According to GGA-PBE, NiB in P63/mmc has a V/N of 8.6 Å³ per atom. When NiB (Cmcm) is measured, the volume is 8.02 Å³/atom (diffraction).
At the r²SCAN+rVV10 level, orthorhombic MgHfTe$_{3}$ in Fddd shows a V/N of 29.5 Å³ per atom.
At the r²SCAN+rVV10 level, α-PdBi2 in C2/m shows a V/N of 25.1 Å³ per atom. Measurements on it find a volume of 24.95 Å³/atom (diffraction).
According to r2SCAN meta-GGA, cubic V$_{6}$PtAu in Pm-3 has a V/N of 14.2 Å³ per atom.